[DFT-r2SCAN] Ir2 O9 Sr3 [#5]: density = 7.39 g/cm^3, atomization energy per atom = 5.12 eV/atom
[DFT-PBE] BaSeO3 [P21/m]: density = 4.82 g/cm^3, energy relative to the most stable decomposition products = -152 meV atom⁻¹, atomization energy per atom = 4.68 eV/atom
[DFT-HSE06] Pd1 S1 Se1 [#7]: theoretical E_g = 1.2 eV [experimental value: Pd1 S1 Se1 (PdS2 type): band gap 0.65 eV]
[DFT-r2SCAN] La4 Ni3 O9 [#71]: maximum local magnetic moment = 1.42 μB, magnetisation μ_0M = 0.00 T, absolute value of the spin polarization at E_F = 0.0 %, E(lowest non-FM order) − E(FM) = -51 meV per magnetic atom
[DFT-r2SCAN] Ba1 Li3 Mg1 [#8]: maximum local magnetic moment = 0.09 μB, magnetisation μ_0M = 0.03 T, absolute value of the spin polarization at E_F = 20 %
[r2SCAN+rVV10] Ni1 Pd2 S6 [#14]: density = 4.66 g/cm^3, energy relative to the most stable decomposition products = 51 meV atom⁻¹, atomization energy per atom = 3.92 eV/atom
[HSEsol] Ba1 Cu1 Er1 Se3 [#63]: average volume per atom = 25 Å³ per atom
[r2SCAN with independent particles and HSE06's gap] Mg1 P4 Si2 Zn1 [#7], gap: HSE06, wavelength: 589, thickness: 500: high-frequency dielectric constant ε_∞ in the independent-particle approximation = 8.28
[r2SCAN+U, with Eu²⁺ and U = 5 eV] EuSe2 [I4/mcm]: lowest-lying empty 4f level position calculated with r2SCAN + Hubbard U = 8.9 eV, energy position of the topmost occupied 4f state from r²SCAN+U = -1.3 eV
[DFT-r2SCAN] KAlSiO4 [I-4]: magnetic moment = 0.0 Bohr magnetons per atom
[DFT-r2SCAN] Co2 Ga1 Mn5 [#31]: maximum local magnetic moment = 3.61 μB, magnetisation μ_0M = 0.00 T, absolute value of the spin polarization at E_F = 0.0 %, E(lowest non-FM order) − E(FM) = -71.7 meV per magnetic atom
[r2SCAN+U] Co1 F6 Ni1 [#2]: energy relative to the most stable decomposition products = 5 meV atom⁻¹
[DFT-r2SCAN] ZrTi2O [Cmmm]: magnetic moment = 0.0 Bohr magnetons per atom
[r2SCAN+rVV10] Cs4 Fe1 I2 N2 [#71]: theoretical E_g = 1.0 eV
[DFT-HSE06] H1 La1 O2 [#140]: theoretical E_g = 2.9 eV
[r2SCAN+U+rVV10] O5 Sr3 Ti1 [#71], no spin: E_f = -3.2 eV/atom
[r2SCAN+D3] Ti2RhH2 [I4/mmm]: average volume per atom = 10 Å³ per atom
[DFT-HSE06] Cl6 Cs1 Rb1 Tc2 [#225]: E_f = -1.2 eV/atom
[r2SCAN+rVV10] Li1 Pa3 Sb5 [#193], no spin: average volume per atom = 25 Å³ per atom
[r2SCAN+rVV10] K2 O4 Tl1 V1 [#121]: average volume per atom = 20 Å³ per atom
[r2SCAN+rVV10] Cl1 Gd1 O2 Tl2 [#164]: theoretical E_g = 1.3 eV
[DFT-r2SCAN] La1 Pt1 Sn1 [#194]: average volume per atom = 25 Å³ per atom [experimental value: La1 Pt1 Sn1 (Pnma): volume 23.63 Å³/atom (diffraction)]
[DFT-PBE] Ag1 F6 Pd1 [#2]: theoretical E_g = 0.1 eV
[r2SCAN+U] Ba2 Fe1 O3 [#14]: maximum local magnetic moment = 3.18 μB, magnetisation μ_0M = 0.00 T, E(lowest non-FM order) − E(FM) = -5 meV per magnetic atom
[the Bethe-Salpeter equation (on r2SCAN's bands)] tetragonal SrTiO3 [I4/mcm]: Bethe-Salpeter binding energy E_b of the first singlet exciton = 0.386 eV, splitting between the lowest singlet and the first non-dark singlet = 336 meV, exciton singlet–triplet splitting = 19.0 meV
[r2SCAN+U] Co2 O4 Rb1 [#9]: density = 3.79 g/cm^3
[DFT-r2SCAN] Al2 As2 Mn2 O5 Sr3 [#139]: E_f = -2.4 eV/atom
[r2SCAN+U] Cl5 Ni1 Tl2 [#123]: E_f = -0.9 eV/atom
[r2SCAN+rVV10] ScTh2PSe4 [C2/c]: compression modulus = 75 GPa
[DFT-PBE] Y3Se4 [I-43d]: E_f = -1.8 eV/atom
[DFT-r2SCAN] Mg3 Ni2 Sc2 [#65]: E_f = -0.3 eV/atom
[r2SCAN+U] F10 Hf2 V1 [#47]: average volume per atom = 16 Å³ per atom